Benchmark for Tl(HF)2(AsF6)F2 (P21/c)

Volume
- calculated, r2SCAN+rVV10: 11.81 Å³/atom
- expt.: 12.52 Å³/atom (200 K, diffraction)